First-principles data

At the DFT-PBEsol level, the (11$\bar{2}$0) surface plane of SnGeSeTe (R3m, #160) (10.5 Å thin film) shows an electron affinity of 4.2 eV.

According to PBEsol+U, BeZnSeTe (R3m, #160) has a computed widest gap near the Fermi level of 1.459 eV and a computed gap between filled and empty levels of 1.459 eV.

At the HSE06+D3(BJ) level, a Si substitutional on Ga in In$_{3}$GaTeSe$_{3}$ (R3m, #160) (1-in-4 replacement) (remark: doubtful) shows a net spin moment of the cell of 0.000 μB and a largest spin moment on one atom of 0.000 μB.

According to DFT (r2SCAN), VPd$_{6}$Au$_{2}$ (C2/m, #12) has a net moment of 0.2 μB/atom.

At the hybrid DFT (HSE06) level, the (0001) surface of HoH3O3 (P63/m) (3.5 Å film) (remark: doubtful: the cells may be in different spin or electronic states, so their differences needn't come from the stated change) shows a computed band gap of 5.6 eV.

According to PET-OMat-S (machine-learned potential), the (0 1 0) surface plane of HfZrN$_{2}$ (Pmmn, #59) (6.8 Å thin film) has a surface energy of 1.1 J/m2.

According to DFT-PBEsol, the (1 1 0) surface plane of TiW$_{2}$CrN$_{2}$ (P4mm, #99) (4.2 Å thin film) has a computed band gap of 0.0 eV.

At the PET-OMat-S (machine-learned potential) level, RhPtNi$_{2}$ (P4mm, #99) shows an energy of formation of 0.0 eV/atom.

According to DFT-PBEsol, the (1 0 0) surface plane of Nb$_{3}$Ni$_{5}$Sb$_{5}$ (C2, #5) (9.2 Å thin film) has a surface energy of 1.8 J/m2.

At the DFT-PBEsol level, a Ge substitutional on Al (12-fold site) in YCoAl$_{5}$ (P4/mmm, #123) (1-in-20 replacement) (remark: doubtful: the k-mesh, or the interpolation on it, may be too coarse) shows a density of states within about 0.4 eV of the Fermi level of 0.340 states/eV per atom.

At the MS-B86bl level, the (0 1 0) surface plane of CrIr$_{2}$Rh (Ama2, #40) (9.3 Å thin film) (remark: doubtful: it includes the strain energy of another functional's geometry) shows a surface energy of 2.7 J/m2.

At the revPBE0 level, a neutral Si interstitial in BaSi2 (P4332) (24-atom cell) shows a computed widest gap near the Fermi level of 0.816 eV and a computed gap between filled and empty levels of 0.816 eV. Experiment gives undoped BaSi2 (orthorhombic, BaSi2 type, Pnma) a band gap of 1.3 eV (300 K, indirect; one of two listed values).

At the DFT (r2SCAN) level, AlB$_{2}$As$_{3}$ (P3m1, #156) shows a lattice constant a of 3.579 Å and a lattice constant c of 8.992 Å.

According to DFT-PBEsol, TiNbCN (I4$_{1}$md, #109) has a volume of 10 Å³/atom.

According to DFT (r2SCAN), Zr4NbN5 (R-3m) has a lattice constant a of 3.221 Å and a lattice constant c of 39.31 Å.

At the DFT-PBEsol level, a neutral Sn vacancy (site 1 of 2) in CrSn$_{4}$Se$_{8}$ (R$\bar{3}$m, #166) (26-atom host supercell, chemical potentials taken from the elemental phases) shows a defect formation energy of 0.3 eV.

At the PET-OMat-S (machine-learned potential) level, Cs$_{2}$CdAsH (P2$_{1}$/m, #11) shows a lowest optical phonon at the zone centre (negative if imaginary) of 29.86 cm⁻¹.

According to DFT (r2SCAN), a neutral Sn vacancy in Si$_{4}$C$_{3}$Sn (R3m, #160) (periodic cell with 32 atoms) has a mean outward shift of the defect site's first shell of neighbours of 0.045 Å and a largest shift of a host atom of 0.141 Å.

At the hybrid DFT (HSE06) level, the (100) surface of BaPdSiGe2 (I4mm) (6.8 Å film) shows a computed band gap of 0.0 eV.

At the DFT (LDA) level, a two-dimensional crystal of MgMn$_{2}$O$_{8}$ (P$\bar{3}$m1, #164) (1L) shows an electron affinity of 6.8 eV.

According to B3LYP, a neutral Si vacancy in Ge$_{4}$Si (I4$_{1}$/amd, #141) (periodic cell with 50 atoms) has a computed widest gap near the Fermi level of 0.433 eV and a largest spin moment on one atom of 0.102 μB. As measured, undoped Ge0.8Si0.2 (diamond, random alloy, Fd-3m) has a band gap of 0.85 eV (300 K).

According to DFT (r2SCAN), the (100) surface of LaPt2Zn4 (P42/mnm) (11.3 Å film) has a mean distance to the nearest neighbour of 2.618 Å, a distance between the film's outermost nuclei of 10.78 Å and a shortest distance between two atoms of 2.451 Å.

According to DFT (r2SCAN), a Cd substitutional on Al (site 1 of 2) in Sc$_{4}$Al$_{3}$N$_{7}$ (C2/m, #12) (1-in-9 replacement) has a computed widest gap near the Fermi level of 1.322 eV and a computed gap between filled and empty levels of 0.000 eV.

At the hybrid DFT (HSE06) level, a N substitutional on O in fluorite-type americium dioxide (1-in-16 replacement) (remark: doubtful: it includes the strain energy of another functional's geometry) shows a substitution energy of 3.8 eV.